Simulation summary

[PBEsol] HfZrN (No. 65), at 4 GPa: lattice parameter a = 7.433 Å, lattice parameter b = 7.551 Å, lattice constant c = 3.229 Å, ρ = 10.40 g/cc, average nearest-neighbor distance = 2.212 Å, shortest Zr–X distance (X in the first shell) = 2.232 Å
[LDA] ordered Ga0.5Al0.5N (No. 8): lattice parameter a = 16.20 Å, lattice parameter b = 3.120 Å, lattice constant c = 5.050 Å, ρ = 4.868 g/cc, average nearest-neighbor distance = 1.891 Å, ∠(a, c) of the conventional cell = 90.00 degrees
[PBE] CuAl3 (No. 123): lattice parameter a = 2.797 Å, lattice constant c = 7.718 Å, ρ = 3.972 g/cc, average nearest-neighbor distance = 2.664 Å
[PBEsol] ordered Ga0.5Al0.5As0.5Sb0.5 (No. 160): lattice parameter a = 4.172 Å, lattice constant c = 20.49 Å, ρ = 4.732 g/cc, average nearest-neighbor distance = 2.508 Å
[PBEsol] ordered W0.5Mo0.5O3 (No. 123): lattice parameter a = 3.800 Å, lattice constant c = 7.598 Å, ρ = 5.689 g/cc, average nearest-neighbor distance = 1.898 Å
[PBE] ordered Mg0.5Cd0.5S (No. 166), -2.4% uniaxial strain along [11-20]: lattice parameter a = 3.792 Å, lattice constant c = 18.73 Å, ρ = 4.355 g/cc, average nearest-neighbor distance = 2.637 Å, shortest Cd–X distance (X in the first shell) = 2.718 Å, distance from Cd to its farthest first-shell neighbor = 2.747 Å
[PBEsol] NbMoCN (P3m1): lattice parameter a = 2.905 Å, lattice constant c = 5.747 Å, ρ = 8.494 g/cc, average nearest-neighbor distance = 2.189 Å, shortest Nb–X distance (X in the first shell) = 2.215 Å, distance from Nb to its farthest first-shell neighbor = 2.244 Å
[PBEsol] ReO3-type tungsten(VI) oxide, +0.8% biaxial strain in the (111) plane: lattice parameter a = 3.816 Å, ρ = 6.929 g/cc, average nearest-neighbor distance = 1.908 Å, shortest W–X distance (X in the first shell) = 1.908 Å, distance from W to its farthest first-shell neighbor = 1.908 Å, lattice strain perpendicular to the (111) planes = -0.952 %; vs experimental value: unstrained WO3 (Pm-3m): a = 3.772 Å (powder); unstrained WO3 (monoclinic, P21/c): density = 7.2 g/cm³
[PBE+D3(BJ)] Sn3S2Se4 (No. 12), C2/m order with 56% unlike pairs: lattice parameter a = 19.62 Å, lattice parameter b = 3.788 Å, lattice constant c = 5.955 Å, ρ = 5.524 g/cc, average nearest-neighbor distance = 2.653 Å, ∠(a, c) of the conventional cell = 90.00 degrees
[PBE] Ni2Cu3Al5 (No. 123): lattice parameter a = 2.942 Å, lattice constant c = 14.84 Å, ρ = 5.727 g/cc, average nearest-neighbor distance = 2.536 Å, shortest Al–X distance (X in the first shell) = 2.500 Å, distance from Al to its farthest first-shell neighbor = 3.077 Å
[PBEsol] La3Mn3Al2C2 (No. 115): lattice parameter a = 4.504 Å, lattice constant c = 9.437 Å, ρ = 5.722 g/cc, average nearest-neighbor distance = 2.337 Å, shortest Mn–X distance (X in the first shell) = 1.807 Å, distance from Mn to its farthest first-shell neighbor = 2.274 Å
[r²SCAN] ordered InP0.2As0.8 (No. 8): lattice parameter a = 14.23 Å, lattice parameter b = 4.294 Å, lattice constant c = 10.51 Å, ρ = 5.380 g/cc, average nearest-neighbor distance = 2.612 Å, ∠(a, c) of the conventional cell = 119.5 degrees
[PBEsol] Pt2NiCuAl5 (P3m1): lattice parameter a = 4.043 Å, lattice constant c = 10.24 Å, ρ = 7.413 g/cc, average nearest-neighbor distance = 2.459 Å, shortest Ni–X distance (X in the first shell) = 2.383 Å, distance from Ni to its farthest first-shell neighbor = 2.943 Å
[r²SCAN] indium monosulfide (No. 58) (remark: doubtful): lattice parameter a = 4.715 Å; vs experimental value: a = 4.443, b = 10.642, c = 3.94 Å (diffraction, on the paper's own axes)
[PBE] Ta3Hf2MnSb2 (No. 6): lattice parameter a = 5.218 Å, lattice parameter b = 5.365 Å, lattice constant c = 5.385 Å, ρ = 13.20 g/cc, average nearest-neighbor distance = 2.709 Å, ∠(a, c) of the conventional cell = 90.16 degrees
[rev-vdW-DF2] WSTe (Pm), +1% biaxial strain in the (001) plane: lattice parameter a = 5.824 Å, lattice parameter b = 3.380 Å, lattice constant c = 13.55 Å, ρ = 8.550 g/cc, average nearest-neighbor distance = 2.528 Å, shortest Te–X distance (X in the first shell) = 2.714 Å